Relaxed structures from a DFT study of interstitial Co in Si (Fd-3m)

They can include metastable forms, forms that only their symmetry keeps from distorting, and reference structures, such as a clean host or a free molecule. Many lattices were held, and may come from another functional.

A supercell with the defect (1 Co and 64 Si atoms, charge +1, net moment 2 μB), relaxed in r2SCAN:
65
Lattice="0 0 10.8796 0 -10.8796 0 10.8796 0 0" pbc="T T T"
Si 0.712 -10.232 0.712
Si 6.123 -10.207 0.687
Si 3.397 -7.472 0.687
Si 8.808 -7.447 0.712
Si 0.688 -4.763 0.687
Si 6.114 -4.753 0.675
Si 3.407 -2.046 0.675
Si 8.832 -2.036 0.687
Si 4.76 -8.84 2.036
Si 10.2 -8.84 2.049
Si 2.046 -6.114 2.046
Si 4.76 -3.4 2.043
Si 10.2 -3.4 2.036
Si 7.474 -0.686 2.046
Si 7.454 -6.093 2.066
Si 2.067 -0.706 2.066
Si 3.407 -10.194 3.406
Si 8.832 -10.207 3.396
Si 0.688 -7.472 3.396
Si 6.114 -7.485 3.406
Si 3.403 -4.757 3.403
Si 8.845 -4.753 3.406
Si 0.675 -2.046 3.406
Si 6.117 -2.043 3.402
Si 2.037 -8.84 4.76
Si 7.484 -8.84 4.76
Si 4.76 -6.117 4.76
Si 10.2 -6.123 4.76
Si 2.043 -3.4 4.76
Si 7.477 -3.4 4.76
Si 4.76 -0.683 4.76
Si 10.2 -0.676 4.76
Si 0.688 -10.207 6.123
Si 6.114 -10.195 6.113
Si 3.407 -7.485 6.113
Si 8.832 -7.472 6.123
Si 0.675 -4.753 6.113
Si 6.117 -4.757 6.117
Si 3.403 -2.043 6.117
Si 8.845 -2.046 6.113
Si 4.76 -8.84 7.483
Si 10.2 -8.84 7.47
Si 2.067 -6.093 7.453
Si 7.474 -6.114 7.473
Si 4.76 -3.4 7.476
Si 10.2 -3.4 7.483
Si 2.046 -0.686 7.473
Si 7.453 -0.706 7.453
Si 3.397 -10.207 8.832
Si 8.808 -10.232 8.807
Si 6.123 -7.472 8.832
Si 0.712 -7.448 8.808
Si 3.407 -4.753 8.845
Si 8.832 -4.763 8.832
Si 0.688 -2.037 8.832
Si 6.114 -2.046 8.844
Si 2.05 -8.84 10.199
Si 7.47 -8.839 10.199
Co 10.2 -8.839 10.199
Si 4.76 -6.123 10.199
Si 10.2 -6.11 10.199
Si 2.037 -3.4 10.199
Si 7.484 -3.4 10.199
Si 4.76 -0.676 10.199
Si 10.2 -0.69 10.199

A supercell with the defect (1 Co and 216 Si atoms, charge +1, net moment 2 μB), relaxed in r2SCAN:
217
Lattice="0 0 16.3194 0 -16.3194 0 16.3194 0 0" pbc="T T T"
Si 0.713 -15.672 0.711
Si 6.121 -15.639 0.679
Si 11.562 -15.648 0.689
Si 3.398 -12.911 0.688
Si 8.838 -12.92 0.68
Si 14.246 -12.886 0.713
Si 0.688 -10.202 0.689
Si 6.12 -10.2 0.681
Si 11.55 -10.19 0.674
Si 3.4 -7.48 0.681
Si 8.838 -7.478 0.679
Si 14.28 -7.479 0.68
Si 0.68 -4.761 0.679
Si 6.122 -4.762 0.679
Si 11.56 -4.76 0.681
Si 3.41 -2.05 0.673
Si 8.84 -2.04 0.681
Si 14.271 -2.038 0.688
Si 4.761 -14.28 2.038
Si 10.198 -14.279 2.039
Si 2.047 -11.552 2.048
Si 7.48 -11.559 2.041
Si 4.761 -8.837 2.04
Si 10.194 -8.835 2.044
Si 15.639 -8.838 2.039
Si 2.04 -6.119 2.04
Si 7.479 -6.119 2.041
Si 12.919 -6.12 2.041
Si 4.764 -3.404 2.043
Si 10.197 -3.401 2.04
Si 15.64 -3.401 2.038
Si 7.479 -0.68 2.04
Si 12.912 -0.687 2.048
Si 15.639 -14.279 2.05
Si 12.889 -11.529 2.07
Si 2.069 -0.709 2.068
Si 3.409 -15.634 3.408
Si 8.839 -15.641 3.399
Si 14.271 -15.648 3.397
Si 0.688 -12.911 3.398
Si 6.12 -12.918 3.399
Si 11.55 -12.925 3.41
Si 3.406 -10.194 3.406
Si 8.838 -10.199 3.401
Si 14.285 -10.19 3.41
Si 0.682 -7.48 3.399
Si 6.121 -7.479 3.4
Si 11.559 -7.478 3.401
Si 3.401 -4.762 3.4
Si 8.839 -4.761 3.4
Si 14.278 -4.76 3.399
Si 0.675 -2.049 3.408
Si 6.122 -2.041 3.4
Si 11.554 -2.046 3.406
Si 2.038 -14.279 4.761
Si 7.479 -14.279 4.759
Si 12.921 -14.279 4.762
Si 4.761 -11.559 4.762
Si 10.194 -11.556 4.765
Si 15.639 -11.561 4.762
Si 2.04 -8.837 4.762
Si 7.479 -8.838 4.761
Si 12.916 -8.834 4.765
Si 4.76 -6.12 4.761
Si 10.198 -6.119 4.761
Si 15.639 -6.119 4.759
Si 2.043 -3.404 4.764
Si 7.48 -3.4 4.761
Si 12.919 -3.401 4.762
Si 4.764 -0.683 4.764
Si 10.197 -0.68 4.762
Si 15.639 -0.678 4.761
Si 0.68 -15.639 6.12
Si 6.122 -15.64 6.121
Si 11.56 -15.641 6.12
Si 3.4 -12.918 6.119
Si 8.838 -12.92 6.121
Si 14.28 -12.92 6.121
Si 0.682 -10.2 6.12
Si 6.121 -10.199 6.121
Si 11.559 -10.199 6.122
Si 3.401 -7.479 6.12
Si 8.839 -7.48 6.12
Si 14.28 -7.478 6.121
Si 0.68 -4.762 6.121
Si 6.12 -4.761 6.12
Si 11.559 -4.761 6.12
Si 3.401 -2.041 6.121
Si 8.839 -2.041 6.12
Si 14.278 -2.04 6.119
Si 4.759 -14.28 7.479
Si 10.2 -14.279 7.48
Si 15.639 -14.279 7.48
Si 2.04 -11.559 7.48
Si 7.479 -11.558 7.48
Si 12.919 -11.559 7.48
Si 4.76 -8.839 7.48
Si 10.198 -8.838 7.481
Si 15.639 -8.84 7.48
Si 2.04 -6.12 7.48
Si 7.479 -6.119 7.48
Si 12.918 -6.119 7.48
Si 4.761 -3.401 7.48
Si 10.199 -3.4 7.48
Si 15.639 -3.399 7.479
Si 2.04 -0.68 7.479
Si 7.48 -0.68 7.48
Si 12.919 -0.68 7.48
Si 3.4 -15.642 8.839
Si 8.839 -15.64 8.838
Si 14.28 -15.639 8.838
Si 0.68 -12.92 8.838
Si 6.122 -12.921 8.838
Si 11.56 -12.918 8.839
Si 3.401 -10.199 8.838
Si 8.839 -10.199 8.839
Si 14.278 -10.2 8.839
Si 0.68 -7.479 8.838
Si 6.12 -7.48 8.839
Si 11.559 -7.479 8.839
Si 3.401 -4.761 8.838
Si 8.84 -4.761 8.839
Si 14.281 -4.762 8.838
Si 0.682 -2.041 8.839
Si 6.121 -2.041 8.838
Si 11.559 -2.041 8.838
Si 2.039 -14.28 10.198
Si 7.48 -14.28 10.2
Si 12.921 -14.28 10.198
Si 4.764 -11.556 10.195
Si 10.197 -11.559 10.198
Si 15.64 -11.561 10.198
Si 2.043 -8.836 10.196
Si 7.48 -8.839 10.199
Si 12.919 -8.838 10.198
Si 4.761 -6.119 10.199
Si 10.199 -6.12 10.199
Si 15.639 -6.12 10.2
Si 2.04 -3.402 10.197
Si 7.479 -3.401 10.199
Si 12.916 -3.404 10.195
Si 4.762 -0.68 10.197
Si 10.196 -0.683 10.196
Si 15.64 -0.679 10.198
Si 3.41 -12.926 11.55
Si 14.286 -2.05 11.55
Si 0.689 -15.649 11.56
Si 6.121 -15.642 11.559
Si 11.551 -15.634 11.551
Si 8.84 -12.918 11.56
Si 14.271 -12.911 11.562
Si 0.675 -10.191 11.551
Si 6.122 -10.199 11.558
Si 11.554 -10.194 11.553
Si 3.401 -7.479 11.558
Si 8.839 -7.479 11.559
Si 14.278 -7.48 11.56
Si 0.682 -4.761 11.559
Si 6.121 -4.761 11.558
Si 11.559 -4.762 11.558
Si 3.407 -2.047 11.552
Si 8.839 -2.041 11.558
Si 4.762 -14.28 12.921
Si 10.198 -14.279 12.921
Si 15.64 -14.28 12.909
Si 7.479 -11.559 12.919
Si 12.912 -11.552 12.912
Si 2.069 -11.532 12.891
Si 4.764 -8.836 12.917
Si 10.197 -8.838 12.92
Si 15.639 -8.838 12.921
Si 2.04 -6.121 12.919
Si 7.48 -6.12 12.919
Si 12.919 -6.119 12.919
Si 4.762 -3.402 12.919
Si 10.196 -3.404 12.917
Si 15.64 -3.402 12.921
Si 2.048 -0.688 12.911
Si 7.481 -0.68 12.919
Si 12.892 -0.709 12.891
Si 14.248 -15.672 14.247
Si 0.713 -12.888 14.247
Si 3.399 -15.649 14.27
Si 8.839 -15.639 14.28
Si 6.121 -12.92 14.279
Si 11.562 -12.911 14.271
Si 3.409 -10.191 14.285
Si 8.839 -10.2 14.278
Si 14.271 -10.202 14.271
Si 0.68 -7.479 14.28
Si 6.121 -7.479 14.279
Si 11.56 -7.48 14.278
Si 3.4 -4.761 14.277
Si 8.839 -4.762 14.279
Si 14.28 -4.761 14.279
Si 0.689 -2.039 14.27
Si 6.121 -2.041 14.277
Si 11.551 -2.049 14.285
Si 2.051 -14.28 15.639
Si 7.48 -14.279 15.64
Si 12.909 -14.279 15.639
Co 15.635 -14.275 15.644
Si 4.761 -11.561 15.639
Si 10.198 -11.561 15.64
Si 15.639 -11.549 15.64
Si 2.038 -8.838 15.639
Si 7.479 -8.84 15.64
Si 12.921 -8.838 15.64
Si 4.759 -6.12 15.639
Si 10.2 -6.119 15.64
Si 15.639 -6.12 15.64
Si 2.039 -3.402 15.639
Si 7.48 -3.399 15.639
Si 12.921 -3.401 15.639
Si 4.762 -0.679 15.639
Si 10.198 -0.678 15.639
Si 15.64 -0.691 15.639

A supercell with the defect (1 Co and 64 Si atoms, charge +1, net moment 2 μB), relaxed in HSE06 with r2SCAN's correction to the forces for the k-mesh:
65
Lattice="0 0 10.8634 0 -10.8634 0 10.8634 0 0" pbc="T T T"
Si 0.719 -10.225 0.716
Si 6.114 -10.194 0.685
Si 3.395 -7.462 0.685
Si 8.786 -7.428 0.719
Si 0.688 -4.755 0.685
Si 6.104 -4.746 0.672
Si 3.403 -2.045 0.672
Si 8.82 -2.037 0.685
Si 4.752 -8.825 2.035
Si 2.042 -6.105 2.043
Si 4.752 -3.394 2.041
Si 10.184 -3.394 2.035
Si 7.463 -0.684 2.042
Si 10.182 -8.824 2.053
Si 7.434 -6.076 2.072
Si 2.067 -0.709 2.07
Si 3.404 -10.179 3.402
Si 8.82 -10.194 3.392
Si 0.688 -7.462 3.392
Si 6.104 -7.476 3.401
Si 3.399 -4.752 3.396
Si 8.834 -4.746 3.401
Si 0.674 -2.046 3.402
Si 6.11 -2.041 3.396
Si 2.033 -8.825 4.754
Si 7.471 -8.825 4.753
Si 4.751 -6.107 4.754
Si 10.184 -6.113 4.753
Si 2.039 -3.394 4.753
Si 7.465 -3.394 4.754
Si 4.752 -0.681 4.753
Si 10.183 -0.675 4.754
Si 0.689 -10.194 6.111
Si 6.104 -10.179 6.102
Si 3.403 -7.475 6.102
Si 8.82 -7.462 6.11
Si 6.11 -4.752 6.107
Si 0.674 -4.746 6.102
Si 3.399 -2.041 6.107
Si 8.833 -2.045 6.102
Si 2.067 -6.077 7.438
Si 7.435 -0.709 7.438
Si 4.752 -8.825 7.473
Si 10.184 -8.826 7.452
Si 7.463 -6.105 7.464
Si 4.752 -3.394 7.466
Si 10.183 -3.394 7.472
Si 2.042 -0.684 7.464
Si 3.395 -10.194 8.817
Si 8.79 -10.225 8.786
Si 6.113 -7.462 8.817
Si 0.719 -7.432 8.787
Si 8.82 -4.756 8.817
Si 3.404 -4.746 8.832
Si 0.689 -2.037 8.817
Si 6.104 -2.046 8.832
Si 2.054 -8.826 10.185
Si 7.452 -8.824 10.186
Co 10.187 -8.829 10.182
Si 4.752 -6.113 10.185
Si 10.182 -6.094 10.187
Si 2.033 -3.394 10.186
Si 7.471 -3.394 10.185
Si 4.752 -0.675 10.186
Si 10.184 -0.696 10.185

A supercell with the defect (1 Co and 64 Si atoms, charge +1, net moment 2 μB), relaxed in PBEsol with r2SCAN's correction to the forces for the k-mesh:
65
Lattice="0 0 10.8716 0 -10.8716 0 10.8716 0 0" pbc="T T T"
Si 0.712 -10.224 0.709
Si 6.126 -10.198 0.684
Si 3.389 -7.469 0.684
Si 8.806 -7.446 0.707
Si 0.686 -4.767 0.684
Si 6.109 -4.75 0.673
Si 3.405 -2.046 0.673
Si 8.828 -2.029 0.684
Si 4.755 -8.834 2.031
Si 10.193 -8.834 2.031
Si 2.045 -6.107 2.047
Si 4.756 -3.397 2.043
Si 10.193 -3.396 2.032
Si 7.465 -0.686 2.047
Si 7.452 -6.093 2.061
Si 2.063 -0.704 2.064
Si 3.404 -10.188 3.403
Si 8.828 -10.198 3.386
Si 0.686 -7.469 3.386
Si 6.109 -7.481 3.404
Si 3.401 -4.753 3.4
Si 8.84 -4.75 3.404
Si 0.675 -2.045 3.403
Si 6.112 -2.043 3.4
Si 2.032 -8.832 4.757
Si 7.481 -8.834 4.757
Si 4.756 -6.11 4.757
Si 10.193 -6.122 4.757
Si 2.041 -3.396 4.757
Si 7.469 -3.397 4.757
Si 4.755 -0.682 4.757
Si 10.191 -0.673 4.757
Si 0.684 -10.197 6.123
Si 6.11 -10.188 6.108
Si 3.404 -7.481 6.108
Si 8.828 -7.469 6.124
Si 0.675 -4.751 6.108
Si 6.112 -4.753 6.111
Si 3.402 -2.043 6.111
Si 8.839 -2.046 6.108
Si 2.063 -6.09 7.45
Si 7.449 -0.704 7.45
Si 4.756 -8.832 7.481
Si 10.192 -8.833 7.484
Si 7.465 -6.107 7.467
Si 4.755 -3.396 7.472
Si 10.191 -3.397 7.481
Si 2.045 -0.686 7.467
Si 3.39 -10.197 8.828
Si 8.803 -10.224 8.801
Si 6.126 -7.469 8.826
Si 0.711 -7.444 8.802
Si 3.404 -4.751 8.838
Si 8.828 -4.767 8.826
Si 0.684 -2.031 8.828
Si 6.109 -2.045 8.838
Si 2.029 -8.833 10.192
Si 7.481 -8.834 10.191
Co 10.19 -8.831 10.194
Si 4.755 -6.122 10.191
Si 10.193 -6.121 10.191
Si 2.032 -3.397 10.193
Si 7.481 -3.396 10.191
Si 4.756 -0.673 10.193
Si 10.192 -0.67 10.192
